Formula & Symmetry & System & Functional & Remark & Result & experimental value \\
\hline
kesterite Cu2ZnGeS4 & I-4 & Ti substituting for Zn, 1 in 4 & HSE & doubtful & theoretical largest energy gap near the Fermi level 0.896 eV & undoped Cu2ZnGeS4 (I-4): band gap = 2.11 eV (10 K, optical transmission) \\
orthorhombic lead tetraborate & Pmn2_1, No. 31 & gallium incorporated on the lead sublattice, on 1 of 4 sublattice sites & HSE & - & length of lattice vector a 10.83 angstrom; length of lattice vector b 4.442 angstrom; length of lattice vector c 4.239 angstrom; avg. dopant–NN distance (5 neighbors) 2.330 angstrom; relative change in volume per atom -0.756 % & - \\
rhombohedral Cs5CuBi2 & R-3m, No. 166 & - & HSE & - & theoretical bandgap energy 0.89 eV & - \\
Ca2HgSn & Fm-3m & (110) surface, 13.3 Å film & r²SCAN & - & mean nearest-neighbour (NN) spacing 3.261 angstrom; vertical distance between the film's topmost and bottommost nuclei 10.79 angstrom; minimum distance between any two atoms 3.212 angstrom & - \\
tetragonal Co4Ni & I4/m, No. 87 & - & r2SCAN+rVV10 & - & cell volume per atom 10.6 Å³/atom & - \\
orthorhombic Zn8S3O2SeTe2 & Pmm2, No. 25 & - & MACE-MPA-0 (machine-learned potential) & - & formation enthalpy -0.76 eV atom⁻¹ & - \\
tetragonal Mg2ZrO4 & I4_1/amd, No. 141 & gold incorporated on the magnesium sublattice, on 1 of 8 sublattice sites & LDA & doubtful: it includes the strain energy of another functional's geometry & substitutional energy 7.70 eV & - \\
orthorhombic ordered MnSi1.5Ge0.5 & Amm2, No. 38 & - & LDA & - & net magnetization 0.30 μB per atom & - \\